First-principles data

When cubic BaZrO₃ is calculated with GW (G₀W₀@r2SCAN), the computed band gap E_g is 5.16 eV. When it is measured, the band gap is 5.3 eV (cubic perovskite).

We ran hybrid DFT (HSE06) on TiO₂-II [Pbcn, #60] and found that its computed band gap E_g is 4.22 eV. Experimentally, TiO2 (Pbcn) has a band gap of 3.18 eV (powder, nanostructure, valence-loss EELS and UV-VIS diffuse reflectance).

We ran DFT (r2SCAN) on trigonal KOCN [P3̄m1, #164] and found that its computed band gap E_g is 4.74 eV.

When monoclinic LuZrO₃F [P2₁, #4] is calculated with hybrid DFT (HSE06), the computed band gap E_g is 5.51 eV.

When orthorhombic Na₂SiS₃ [Cmc2₁, #36] is calculated with DD-r2SCANH, the computed band gap E_g is 5.34 eV.

We ran DFT (r2SCAN) on orthorhombic BaPdSb [Pnma, #62] and found that its computed band gap E_g is 0.00 eV.

We ran DFT (r2SCAN) on cubic ordered Sr₀.₅Ca₀.₅Pd [Fm3̄m, #225] and found that its computed band gap E_g is 0.00 eV.

We ran DFT (r2SCAN) on rhombohedral NaLiBeF₄ [R3̄, #148] and found that its computed band gap E_g is 8.04 eV.

We ran DD-RSH-CAM with spin-orbit coupling on InGaBr2 [Pmma] and found that its computed band gap E_g is 1.38 eV.

We ran hybrid DFT (HSE06) on tetragonal CsGaCl₄ [I4₁/a, #88] and found that its computed band gap E_g is 6.02 eV.

When orthorhombic GaCl [Cmcm, #63] is calculated with r2SCAN+rVV10, the computed band gap E_g is 1.39 eV.

When Pb2OF2 [P42/nmc] is calculated with DD-r2SCANH with spin-orbit coupling, the computed band gap E_g is 4.59 eV.

We ran PBE0 on rhombohedral NaAsF₆ [R3̄, #148] and found that its computed band gap E_g is 9.09 eV.

When monoclinic KNbO₂F₂ [P2₁/m, #11] is calculated with hybrid DFT (HSE06), the computed band gap E_g is 5.32 eV.

When trigonal K₃Sn₂O₃Br [P3̄m1, #164] is calculated with an optimally tuned hybrid with spin-orbit coupling, the computed band gap E_g is 4.09 eV.

When monoclinic Cs₂PoSe₃ [Cm, #8] is calculated with hybrid DFT (HSE06), the computed band gap E_g is 2.39 eV.

We ran hybrid DFT (HSE06) on monoclinic Rb₃H₂(OH) [P2/m, #10] and found that its computed band gap E_g is 4.33 eV.

When hexagonal Tl₂Ge₄O₉ [P6₃/m, #176] is calculated with hybrid DFT (HSE06), the computed band gap E_g is 4.05 eV.

We ran hybrid DFT (HSE06) on cubic CsCuMoO₄ [F4̄3m, #216] and found that its computed band gap E_g is 3.24 eV.

We ran hybrid DFT (HSE06) on rhombohedral CsSbF₆ [R3̄, #148] and found that its computed band gap E_g is 7.85 eV.

We ran hybrid DFT (HSE06) on orthorhombic Na₂H(OH) [Pmmn, #59] and found that its computed band gap E_g is 5.38 eV.

When rhombohedral BiAlTe [R3̄m, #166] is calculated with optB86b-vdW, the computed band gap E_g is 0.00 eV.

We ran hybrid DFT (HSE06) on LiAl2SbSe2 [I-4m2] and found that its computed band gap E_g is 1.61 eV.

We ran hybrid DFT (HSE06) on tetragonal BiSbOS₂ [P4/nmm, #129] and found that its computed band gap E_g is 0.48 eV.

We ran hybrid DFT (HSE06) on defect chalcopyrite CdIn₂Te₄ and found that its computed band gap E_g is 1.52 eV. When it is measured, the band gap is 1.15 eV (293 K, indirect, unpolarized, optical absorption).

We ran DD-RSH-CAM with spin-orbit coupling on cubic Rb₂Te and found that its computed band gap E_g is 3.77 eV. As measured, Rb2Te (phase not stated) has a band gap of 3.3 eV.

We ran hybrid DFT (HSE06) on orthorhombic GeI₂ [Pnma, #62] and found that its computed band gap E_g is 2.56 eV. Measurements on GeI2 (P-3m1) find a band gap of 2.59 eV (optical measurement).

When Sr5Mg6Hg4P10 [C2/m] is calculated with DD-r2SCANH with spin-orbit coupling, the computed band gap E_g is 1.71 eV.

We ran hybrid DFT (HSE06) on PbHgSeCl2 [Cmcm] and found that its computed band gap E_g is 2.38 eV.

When tetragonal RbBr₂F [P4/mmm, #123] is calculated with hybrid DFT (HSE06), the computed band gap E_g is 2.81 eV.

We ran G0W0 with spin-orbit coupling on monoclinic CaTiGeO₅ [Cc, #9] and found that its computed band gap E_g is 5.15 eV.

When cubic Pd₃Al₇ [Im3̄m, #229] is calculated with DFT (r2SCAN), the computed band gap E_g is 0.00 eV.